According to r²SCAN, magnesium at the sodium position (MgNa) in rhombohedral KNa2Cu3P2 [R-3m] (1 in 8) has a cell length a of 5.213 angstrom, an average distance from the impurity site to the 14 nearest atoms of 3.117 angstrom and a relative change in volume per atom of -1.608 %.
According to r²SCAN, trigonal PdPtBi2 [P-3m1] has a cell length a of 4.333 angstrom, a c-axis length of 5.629 angstrom, a mass density of 13.05 g cm⁻³, a mean nearest-neighbor separation of 2.835 angstrom and a mean interatomic distance between palladium and its 8 nearest neighbouring atoms of 2.868 angstrom.
According to r²SCAN, hafnium at the yttrium position (HfY) in monoclinic ordered YSc0.5Al0.5N2 [C2/m] (1 in 8) has a cell length a of 10.69 angstrom, a cell length b of 3.241 angstrom, a c-axis length of 5.669 angstrom, an average distance from the impurity site to the 6 nearest atoms of 2.231 angstrom and a relative change in volume per atom of -1.284 %.
According to HSE06, nitrogen at the oxygen position (NO) (site 6 of 6) in monoclinic Sr2H3B5O11 [C2] (1 in 22) has a cell length a of 10.29 angstrom, a cell length b of 8.039 angstrom, a c-axis length of 6.405 angstrom, an average distance from the impurity site to the 2 nearest atoms of 1.474 angstrom and a relative change in volume per atom of 1.278 %.
At the r²SCAN level, rhombohedral ordered Ca0.5Sr0.5Cd [R3m] shows a cell length a of 4.939 angstrom, a c-axis length of 20.34 angstrom, a mass density of 4.088 g cm⁻³, a mean nearest-neighbor separation of 3.118 angstrom and a mean interatomic distance between calcium and its 7 nearest neighbouring atoms of 3.352 angstrom.
At the r²SCAN level, gold at the silver position (AuAg) in tetragonal Zr2AgSe4 [I4_1/amd] (1 in 4) shows a cell length a of 7.911 angstrom, a c-axis length of 11.24 angstrom, an average distance from the impurity site to the 4 nearest atoms of 2.562 angstrom and a relative change in volume per atom of -0.270 %.
Experiment gives Cu2MnSiS4 (Pmn21) a = 7.543, b = 6.446, c = 6.193 Å (single crystal, 293 K, single-crystal X-ray diffraction, on the paper's own axes). At the r²SCAN level, Cu2MnSiS4 [Pmn21] shows a cell length a of 7.492 angstrom, a cell length b of 6.377 angstrom and a c-axis length of 6.161 angstrom.
At the r²SCAN level, lutetium at the strontium position (LuSr) in cubic STO [Pm-3m] (1 in 8) shows a cell length a of 3.898 angstrom, an average distance from the impurity site to the 12 nearest atoms of 2.669 angstrom and a relative change in volume per atom of -0.720 %.
At the r²SCAN level, phosphorus at the nitrogen position (PN) (site 6 of 6) in trigonal Sc3GaAl2N6 [P3m1] (1 in 18) shows a cell length a of 3.356 angstrom, a c-axis length of 15.91 angstrom, an average distance from the impurity site to the 4 nearest atoms of 2.379 angstrom and a relative change in volume per atom of 3.317 %.
At the GGA-PBEsol level, rhombohedral ordered Rb0.5Na0.5HgBr3 [R-3] shows a cell length a of 7.116 angstrom, a c-axis length of 24.85 angstrom, a mass density of 4.522 g cm⁻³, a mean nearest-neighbor separation of 2.874 angstrom and a minimum distance between any two atoms of 2.795 angstrom.
Experimentally, GeSSe (β) has a density of 3.6 g/cm³ (after shock compression). According to rev-vdW-DF2, monoclinic GeSSe [P2_1/c] has a cell length a of 6.182 angstrom, a cell length b of 8.364 angstrom, a c-axis length of 6.025 angstrom, a mass density of 3.980 g cm⁻³, a mean nearest-neighbor separation of 2.300 angstrom and a lattice angle β of the conventional cell of 100.3 deg.
According to r²SCAN, vanadium at the titanium position in cubic Ba2TiFeO6 [Fm-3m] (1 in 4) has a cell length a of 7.941 angstrom, an average distance from the impurity site to the 6 nearest atoms of 1.899 angstrom and a relative change in volume per atom of -0.047 %.